{"compound": "ordered SnS1.5Se0.5", "space_group": "Cm", "system": "atomically thin sheet, 1 layer thick", "method": "PBE0@PBE", "theoretical band gap [eV]": 2.53}
{"compound": "ZrSnHf2Si4O16", "space_group": "Immm", "method": "r2SCAN", "theoretical band gap [eV]": 2.77}
{"compound": "HfO2", "space_group": "Pca21", "system": "(010) surface, 10.0 Å film", "experiment": "bulk HfO2 (phase not stated): band gap 5.8 eV (approximate value)", "method": "HSEsol", "theoretical band gap [eV]": 5.05}
{"compound": "TaAs2", "space_group": "C2/m", "system": "(100) surface, 4.1 Å film", "method": "PBEsol", "theoretical band gap [eV]": 0.00}
{"compound": "ordered Sc0.5Al0.5N", "space_group": "P-4m2", "method": "B3LYP", "theoretical band gap [eV]": 3.93}
{"compound": "Ba3Sr3Pb2SO", "space_group": "I-42m", "method": "HSE06", "theoretical band gap [eV]": 0.00}
{"compound": "In3AsSb2", "space_group": "P-3m1", "system": "(10-10) face, 7.1 Å thick film", "method": "PBEsol", "theoretical band gap [eV]": 0.00}
{"compound": "In3GaP4", "space_group": "Amm2", "experiment": "In0.75Ga0.25P (P63mc): band gap 1.6 eV (nanostructure, 10 K, photoluminescence assigned to band-to-band emission)", "method": "PBE+D3(BJ)", "theoretical band gap [eV]": 0.59}
{"compound": "galena (PbS)", "experiment": "band gap 0.41 eV (cubic, 298 K)", "method": "HSE06", "theoretical band gap [eV]": 0.74}
{"compound": "ordered AlAs0.5Sb0.5", "space_group": "P3m1", "method": "HSE06@PBE", "theoretical band gap [eV]": 0.93}
{"compound": "NbV", "space_group": "Cmmm", "system": "(100) face, 9.6 Å thick film", "method": "PBE", "theoretical band gap [eV]": 0.00}
{"compound": "Ga3Al3Sb3BiAs2", "space_group": "Cm", "method": "HSE06", "theoretical band gap [eV]": 0.93}
{"compound": "Mg6AsP2Br3", "space_group": "R32", "method": "AM05", "theoretical band gap [eV]": 0.65}
{"compound": "MgSc2GeO6", "space_group": "P21/c", "system": "(010) face, 5.3 Å thick film", "method": "HSE06", "theoretical band gap [eV]": 4.87}
{"compound": "gamma-P3N5", "space_group": "Imm2", "experiment": "P3N5 (amorphous): optical gap 5.1 eV (film, approximate value)", "method": "PBE+D4", "theoretical band gap [eV]": 2.57}
{"compound": "Si6Sn5Ge", "space_group": "P31m", "method": "PBE0", "theoretical band gap [eV]": 1.29}
{"compound": "ordered MgS0.5Se0.5", "space_group": "P3m1", "system": "(11-20) face, 4.1 Å thick film", "method": "HSE06", "theoretical band gap [eV]": 3.85}
{"compound": "LiSbSe2", "space_group": "Cm", "system": "(010) surface, 8.4 Å film", "method": "HSE06@PBE", "theoretical band gap [eV]": 0.39}
{"compound": "orthorhombic PtSi", "space_group": "Pnma", "system": "(010) face, 3.6 Å thick film", "experiment": "bulk PtSi (B31, Pnma): band gap 0 eV (a metal, no gap)", "method": "optB88-vdW", "theoretical band gap [eV]": 0.00}
{"compound": "Sc2TaNbO8", "space_group": "Immm", "system": "(001) face, 10.3 Å thick film", "method": "PBEsol", "theoretical band gap [eV]": 2.05}
{"compound": "NiCuAl3", "space_group": "P-3m1", "method": "LDA", "theoretical band gap [eV]": 0.00}
{"compound": "YAlN2", "space_group": "P4/mmm", "method": "HSE06", "theoretical band gap [eV]": 1.29}
{"compound": "MgPb", "space_group": "Pmma", "system": "(001) face, 10.7 Å thick film", "method": "PBEsol", "theoretical band gap [eV]": 0.00}
{"compound": "Y2TaNbO8", "space_group": "P2", "method": "WC", "theoretical band gap [eV]": 3.54}